Pb3SnSe3Te (Amm2), -3% biaxial (001) strain at constant perpendicular cell length by TASK => photon energy at which the absorption coefficient reaches 10 μm⁻¹ 1.655 eV, reflectivity R(λ = 589 nm) 47.42 %, n(589 nm) 5.054, 589 nm extinction coefficient 1.343, n(193 nm) 0.732, 193 nm extinction coefficient 1.748
Ag3PO4 (P-43n), +1.6% uniaxial strain along [001], other dimensions held by sX-LDA => photon energy at which the absorption coefficient reaches 10 μm⁻¹ 4.908 eV, reflectivity R(λ = 589 nm) 10.10 %, n(589 nm) 1.931, 589 nm extinction coefficient 0.023, n(193 nm) 2.321, 193 nm extinction coefficient 0.523; vs experiment: unstrained Ag3PO4 (P-43n): refractive index = 1.975 (powder, at 589 nm, grain immersion in index oils)
AlBiO3 (C2/m), under biaxial strain of -1% in the (001) plane by HSE06 hybrid DFT => photon energy at which the absorption coefficient reaches 10 μm⁻¹ 4.155 eV, reflectivity R(λ = 589 nm) 14.97 %, n(589 nm) 2.262, 589 nm extinction coefficient 0.000, n(193 nm) 2.551, 193 nm extinction coefficient 1.387
La2PbI2 (R-3m), under biaxial strain of +0.5% in the (001) plane by r2SCAN+D3(BJ) => photon energy at which the absorption coefficient reaches 10 μm⁻¹ 0.798 eV, reflectivity R(λ = 589 nm) 24.59 %, n(589 nm) 2.593, 589 nm extinction coefficient 0.919, n(193 nm) 1.572, 193 nm extinction coefficient 1.767
SrCuSeF (P4/nmm), under biaxial strain of -1.5% in the (001) plane by HLE17 => photon energy at which the absorption coefficient reaches 10 μm⁻¹ 3.466 eV, reflectivity R(λ = 589 nm) 16.67 %, n(589 nm) 2.380, 589 nm extinction coefficient 0.000, n(193 nm) 1.988, 193 nm extinction coefficient 1.112
Li6PO5I (F-43m) by HSE06 hybrid DFT => photon energy at which the absorption coefficient reaches 10 μm⁻¹ 7.593 eV, reflectivity R(λ = 589 nm) 6.923 %, n(589 nm) 1.714, 589 nm extinction coefficient 0.000, n(193 nm) 2.047, 193 nm extinction coefficient 0.000
CuAu-ordered copper indium disulfide, +1% strain along [110], no Poisson relaxation by rMS-RPBEl => photon energy at which the absorption coefficient reaches 10 μm⁻¹ 1.657 eV, reflectivity R(λ = 589 nm) 24.39 %, n(589 nm) 2.714, 589 nm extinction coefficient 0.752, n(193 nm) 1.885, 193 nm extinction coefficient 1.617; vs experiment: unstrained CuInS2 (chalcopyrite, I-42d): refractive index = 2.6
rhombohedral elemental sulfur (R-3), -2.25% biaxial (11-20) strain at constant perpendicular cell length by DD-r2SCANH => photon energy at which the absorption coefficient reaches 10 μm⁻¹ 4.726 eV, reflectivity R(λ = 589 nm) 16.62 %, n(589 nm) 2.377, 589 nm extinction coefficient 0.000, n(193 nm) 2.428, 193 nm extinction coefficient 1.574; vs experiment: unstrained S (α, orthorhombic, Fddd): refractive index = 2.0377 (at 589 nm, orthorhombic)
Sr2ZnPSb (Cmc2_1), P = 4 GPa by HSE12 => photon energy at which the absorption coefficient reaches 10 μm⁻¹ 2.356 eV, reflectivity R(λ = 589 nm) 30.66 %, n(589 nm) 3.449, 589 nm extinction coefficient 0.324, n(193 nm) 1.606, 193 nm extinction coefficient 2.143
3R-silver aluminium oxide, -0.75% [11-20] uniaxial strain by DFT (PBEsol) => photon energy at which the absorption coefficient reaches 10 μm⁻¹ 2.865 eV, reflectivity R(λ = 589 nm) 21.70 %, n(589 nm) 2.744, 589 nm extinction coefficient 0.000, n(193 nm) 0.928, 193 nm extinction coefficient 0.865
AlBiTe (Pnma) by HSE06 hybrid DFT => photon energy at which the absorption coefficient reaches 10 μm⁻¹ 2.156 eV, reflectivity R(λ = 589 nm) 38.07 %, n(589 nm) 4.183, 589 nm extinction coefficient 0.390, n(193 nm) 1.193, 193 nm extinction coefficient 2.196
GeZrF6 (Cmme) by HSE06 hybrid DFT => photon energy at which the absorption coefficient reaches 10 μm⁻¹ 6.815 eV, reflectivity R(λ = 589 nm) 6.097 %, n(589 nm) 1.656, 589 nm extinction coefficient 0.000, n(193 nm) 2.086, 193 nm extinction coefficient 0.042